{"formula": "MoAu", "sg": "Cmme", "xc": "vdW-DF3-opt1", "formation energy [eV per atom]": 0.15}
{"formula": "γ-TaNO", "xc": "PBEsol", "volume [Å³ per atom]": 13.4, "expt.": "volume = 13.51 Å³/atom (diffraction)"}
{"formula": "Ga2Al3Sb5", "sg": "I-4m2", "xc": "HSE06", "formation energy [eV per atom]": -0.27}
{"formula": "CsLuTe₂", "sg": "R3̄m", "xc": "PBEsol", "remark": "without LO-TO splitting", "highest zone-center phonon frequency [cm⁻¹]": 142}
{"formula": "α-cristobalite SiO₂", "case": "+2% biaxial strain in the (100) plane, other dimensions held", "xc": "BKS (force field)", "energy relative to the unstrained cell [meV/atom]": 1.693, "mean in-plane stress, positive in tension [GPa]": 0.977}
{"formula": "InAl₅Sb₆", "sg": "C222", "xc": "PBEsol", "lowest optical phonon at the zone centre (negative if imaginary) [cm⁻¹]": 47.20, "mean lattice thermal conductivity at 300 K [W/(m K)]": 17.34, "mean lattice thermal conductivity at 300 K with a single isotope of each element [W/(m K)]": 17.49}
{"formula": "MgSn₂Se₃", "sg": "P3̄m1", "xc": "SCAN+rVV10", "remark": "doubtful: the gap is so narrow that the bands may be crossed or inverted", "calculated smallest direct gap [eV]": 0.149}
{"formula": "MnPt₃Ga₂", "sg": "P3̄m1", "xc": "PBEsol", "remark": "not the ground state", "lowest optical phonon at the zone centre (negative if imaginary) [cm⁻¹]": 68.32}
{"formula": "KAgZrF₆", "sg": "P312", "case": "at 20 GPa", "xc": "PBEsol", "volume [Å³ per atom]": 12.5}
{"formula": "TiNbVW", "sg": "F4̄3m", "case": "-0.75% biaxial strain in the (001) plane", "xc": "HSE06", "density of states within about 0.2 eV of the Fermi level [states/eV per atom]": 1.284, "mean Fermi velocity [10⁵ m/s]": 4.627, "energy relative to the unstrained cell [meV/atom]": 1.137, "mean in-plane stress, positive in tension [GPa]": -1.526}
{"formula": "GaAl₂N₃", "sg": "P6₃mc", "case": "at 4 GPa", "xc": "M06-SX", "calculated smallest direct gap [eV]": 5.169, "expt.": "GaAl2N3 (alloy, P63mc): band gap = 4.87 eV (film, optical transmittance and reflectance)"}
{"formula": "GaAl₂As₃", "sg": "Imm2", "xc": "HSE06", "volume [Å³ per atom]": 22.9}
{"formula": "RaMg2TeS2", "sg": "Immm", "case": "on the lattice of RaMg2SeS2", "xc": "TASK", "calculated smallest direct gap [eV]": 2.783}
{"formula": "NiPtAl₂", "sg": "I4̄m2", "case": "on the lattice of NiCuAl2", "xc": "r2SCAN", "density of states within about 0.2 eV of the Fermi level [states/eV per atom]": 0.232, "mean Fermi velocity [10⁵ m/s]": 8.080, "largest spin moment on one atom [μB]": 0.000}
{"formula": "CaCdSn₂O₆", "sg": "Imm2", "case": "on the lattice of CaMgSn2O6", "xc": "HSEsol+SOC", "calculated band gap [eV]": 3.42}
{"formula": "CaZn2GaSi", "sg": "I-4m2", "xc": "GAM", "volume [Å³ per atom]": 18.3}